DFT results

According to LDA, tetragonal Ni8Re (space group I4/mmm, no. 139) has a V/N of 10 Å^3/atom.
At the PBEsol level, cubic Pt (space group Fm-3m, no. 225) (+1% axial strain in the [001] direction) shows a V/N of 15 Å^3/atom. Experimentally, unstrained Pt (Fm-3m) has a volume of 15.09 Å³/atom (diffraction).
At the WC level, cubic TiZn6O8 (space group Fm-3m, no. 225) (+0.75% axial strain in the [111] direction) shows a V/N of 10 Å^3/atom.
According to r2SCAN, Ba4FeCuO6 (space group C2/m) has a V/N of 18 Å^3/atom.
At the r2SCAN level, cubic Ir2ZrSc (space group Fm-3m, no. 225) shows a V/N of 17 Å^3/atom.
According to PBEsol, tetragonal ordered Sr0.5Ca0.5RuSi0.25Ge0.75 (space group I4mm, no. 107) has a V/N of 21 Å^3/atom.
At the r2SCAN level, rhombohedral AuAgLaMg (space group R3m, no. 160) shows a V/N of 24 Å^3/atom.
At the LAK level, tetragonal Ni2PdPtSi2 (space group P4mm, no. 99) (+1.6% axial strain in the [001] direction) shows a V/N of 13 Å^3/atom.
According to PBEsol, monoclinic LaAcCs2TeS3 (space group Pm, no. 6) has a V/N of 35 Å^3/atom.
According to OFR2, TlHfS2Cl (space group P21/m) (-1.5% uniaxial strain along [010]) has a V/N of 25 Å^3/atom.
According to SCAN, tetragonal Al2CuZr (space group P4/mmm, no. 123) has a V/N of 16 Å^3/atom.
At the HSE06 level, BaHfBi2 (space group R-3m) shows a V/N of 34 Å^3/atom.
At the WC level, orthorhombic CdCa2Te2S (space group Immm, no. 71) shows a V/N of 28 Å^3/atom.
According to HSE06, monoclinic Ra4SO3 (space group C2/m, no. 12) has a V/N of 27 Å^3/atom.
At the r2SCAN level, rhombohedral TlK2AsCl6 (space group R3, no. 146) (-0.8% isotropic strain within the (11-20) plane) shows a V/N of 31 Å^3/atom.
According to PET-OMat-S (machine-learned potential), tetragonal Ga2ZnSiN4 (space group I-42m, no. 121) has a V/N of 11 Å^3/atom.
According to r2SCAN, Cd4Hg3S6Se (space group R3m) (at 1 GPa) has a V/N of 26 Å^3/atom.
According to r2SCAN, rock-salt InSe (space group Fm-3m, no. 225) (+1.5% isotropic strain within the (001) plane) (remark: doubtful: the k-mesh, or the interpolation on it, may be too coarse) has a V/N of 25 Å^3/atom.
At the r2SCAN+rVV10 level, monoclinic PoCl (space group C2/m, no. 12) (+1.5% isotropic strain within the (001) plane) shows a V/N of 31 Å^3/atom.
At the r2SCAN-L level, cubic AlCoIrTi (space group F-43m, no. 216) shows a V/N of 14 Å^3/atom.
At the HSE12 level, K2WO4 (space group I-42m) shows a V/N of 26 Å^3/atom. As measured, K2WO4 (C2/m) has a volume of 18.36 Å³/atom (diffraction).
At the SevenNet-0+D3(BJ) (machine-learned potential) level, orthorhombic Hg3BeS2Se2 (space group Fmm2, no. 42) (-1% isotropic strain within the (001) plane) shows a V/N of 24 Å^3/atom.
According to LDA, orthorhombic Al3PAs2 (space group Imm2, no. 44) (2 GPa) has a V/N of 21 Å^3/atom.
At the LDA level, trigonal Pb3Ge2Si (space group P3m1, no. 156) shows a V/N of 29 Å^3/atom.